First-principles data

titanium oxide Ti₅O₈ in P1
functional: r²SCAN+U
electron effective mass at 7° from the normal to the bc plane: 9.1 m0
effective electron mass at 9° to the c direction: 25 m0
electron effective mass m* along a direction tilted 9° from the reciprocal axis b*: 27 m0

silver chromium zirconium sulfide AgCrZrS₄ in Imma
functional: r²SCAN shifted to the HSE06 gap
theoretical absorption onset energy minus bandgap: 0.09 eV
absorption threshold for vertical transitions at α = 10 μm⁻¹: 2.17 eV
linear absorption coefficient (direct transitions, 589 nm): 7.2 per μm
maximum theoretical PV efficiency for a 0.5-micrometer-thick absorber (direct absorption only): 29.6 %

Ba₃O(CO₄) in I4/mcm
functional: DFT-r2SCAN
energy above the hull (EAH): 57 meV/atom
E_coh: 5.63 eV/atom
density: 6.04 g/cm^3

Sc₃Sb₂Te in P6₃/mmc, Mössbauer signal from 121Sb nuclei
functional: r²SCAN+rVV10
Sb isomer shift relative to InSb: 1.47 mm/s
Sb quadrupole coupling constant: -1.12 mm/s
V_zz at the Sb nucleus: 2.55 ×10²¹ V/m²
EFG asymmetry (Sb): 0.00

Mg₆Pd₁₀Cu intermetallic in P3̄1m
functional: DFT-r2SCAN
E_f: -0.49 eV/atom

lanthanum ruthenium boride LaRu₂B₂ in Fddd
functional: DFT-r2SCAN
reflectivity at 450 nm: 48 %
reflectivity at 550 nm: 52 %
reflectivity at 633 nm: 51 %
reflectivity at 650 nm: 50 %

MgPd2Au in P4/mmm
functional: DFT-r2SCAN
V/N: 15.8 Å³/atom

GdNi₂ intermetallic in Fd3̄m
functional: DFT-r2SCAN
Gd 5d projected DOS at the Fermi level (states/eV per Gd atom): 0.30
Gd 4f projected DOS at the Fermi level (states/eV per Gd atom): 0.021
Ni 3d projected DOS at the Fermi level (states/eV per Ni atom): 0.28

rubidium thallium iridium chloride RbTlIrCl₆ in P312
functional: DFT-HSE06
theoretical band gap: 0.72 eV

titanium oxide Ti₂O₃ in Immm
functional: r²SCAN+U
V/N: 11.3 Å³/atom
expt.: Ti2O3 (R-3c): volume = 10.53 Å³/atom (diffraction)

Cu₅Zn₄Ga intermetallic in P4/mmm
functional: DFT-r2SCAN
number of 3d electrons per copper atom in filled states: 9.8
centroid of the occupied Cu 3d PDOS (E_F = 0): -3.57 eV
number of 3d electrons per zinc atom in filled states: 10
centroid of the occupied Zn 3d PDOS (E_F = 0): -7.78 eV
number of 4s electrons per gallium atom in filled states: 1.3
centroid of the occupied Ga 4s PDOS (E_F = 0): -7.34 eV

BiCuGe₂O₆ in C2/c
functional: DFT-r2SCAN
E_f: -1.42 eV/atom

Co₂O₃F in Cmce
functional: r²SCAN+U
V/N: 9.8 Å³/atom

La2Cu3GaGe4 in P-4m2
functional: DFT-r2SCAN
volume-normalized absorption cross section of a small nanosphere in water (400–700 nm): 13 μm²/μm³
volume-normalized absorption cross section of a small nanosphere in water (700–1350 nm): 5.0 μm²/μm³

Hf₃VPd₁₂ intermetallic in P4/mmm
functional: DFT-r2SCAN
number of 5d electrons per hafnium atom in filled states: 2.7
centroid of the occupied Hf 5d PDOS (E_F = 0): -3.54 eV
number of 3d electrons per vanadium atom in filled states: 3.6
centroid of the occupied V 3d PDOS (E_F = 0): -1.82 eV
number of 4d electrons per palladium atom in filled states: 9.3
centroid of the occupied Pd 4d PDOS (E_F = 0): -3.43 eV

La2Pd4AlSn3 in P-4m2
functional: DFT-r2SCAN
V/N: 22.0 Å³/atom

Zr₆MnAg intermetallic in I4/mmm
functional: r²SCAN + SOC
anisotropy constant K: 0.074 MJ/m³
magnetic anisotropy ΔE: 0.079 meV per magnetic atom

titanium rhodium carbide Ti₆RhC₄ in Cmcm
functional: DFT-r2SCAN
V_zz at the Rh nucleus: -10.8 ×10²¹ V/m²
EFG asymmetry (Rh): 0.19

yttrium silicide Y₂Si₃ in Cmcm
functional: DFT-r2SCAN
Re(ε) at 633 nm: -4.4
imaginary dielectric function ε_2(633 nm): 20

In2SnSe5 in P1
functional: r²SCAN+rVV10
m*_h (13° off [111̄]): 0.38 m0
m*_h (22° off [11̄1̄]): 2.3 m0
m*_h (19° off [11̄1]): 4.9 m0

BaCa₂Ag₂ intermetallic in Cmc2₁
functional: DFT-r2SCAN
B_0: 26 GPa

WMo₂Se₂S₄ in P3m1
functional: r²SCAN+rVV10
electron effective mass for density of states calculations: 1.5 m0
effective DOS N_c (T = 300 K): 4.6e+19 cm^-3
gap to the next-higher conduction band: 0.34 eV
m_h*: 0.99 m0
m_dh*: 0.93 m0
effective DOS N_v (T = 300 K): 2.2e+19 cm^-3

Sc6Zn5Sn in Cmmm
functional: DFT-r2SCAN
elastic constant C11: 161 GPa
elastic constant C12: 18.1 GPa
elastic constant C13: 69.3 GPa
elastic constant C22: 155 GPa
elastic constant C23: 63.0 GPa
elastic constant C33: 112 GPa

LiTlGeF₆ in P312
functional: DFT-r2SCAN
E_f: -2.70 eV/atom